Calculated properties

When CaPbN2 [No. 122] is calculated with DFT (LDA), the calculated smallest direct gap is 0.501 eV.
We ran DFT-r2SCAN on Ce2N2Se [P-3m1] and found that its calculated smallest direct gap is 1.145 eV.
When Sn5C3 [I-42m] is calculated with PBE0, the calculated smallest direct gap is 0.401 eV.
When LaLiO2 [P63/mmc] is calculated with DFT-HSE06, the calculated smallest direct gap is 4.767 eV.
We ran HSE06+D3(BJ) on TiPtSSe3 [No. 6] (+1.5% biaxial strain in the (100) plane) and found that its calculated smallest direct gap is 0.653 eV, its energy relative to the unstrained cell is 4.373 meV/atom and its mean in-plane stress, positive in tension is 2.508 GPa.
We ran rVV10 on δ-GaSe (+1% uniaxial strain along [11-20]) and found that its calculated smallest direct gap is 0.253 eV. Experimentally, GaSe (P63mc) has a band gap of 3.5 eV (film, 1 layer, 77 K, scanning tunnelling spectroscopy).
We ran mBEEF on InAlP2 [No. 156] (at 2 GPa) and found that its calculated smallest direct gap is 2.294 eV. As measured, Al0.5In0.5P (alloy, F-43m) has a smallest direct gap of 2.69 eV (film, 5 K).
When HgMgSe2 [No. 26] (+3.6% biaxial strain in the (001) plane) is calculated with r2SCAN0, the calculated smallest direct gap is 2.268 eV.
We ran DFT-HSE06 on MgHgGe2As4 [No. 82] (+2.4% uniaxial strain along [001]) and found that its calculated smallest direct gap is 0.651 eV, its energy relative to the unstrained cell is 2.295 meV/atom and its uniaxial stress, positive in tension is 1.258 GPa.
When CaSnSe2 [No. 166] is calculated with DFT-PBEsol, the calculated smallest direct gap is 0.828 eV.
We ran PBE0 on HgBe4S5 [No. 119] (-3% uniaxial strain along [110], other dimensions held) and found that its calculated smallest direct gap is 3.837 eV.
We ran DFT-HSE06 on In5PAs2Sb2 [Imm2] and found that its calculated smallest direct gap is 0.312 eV.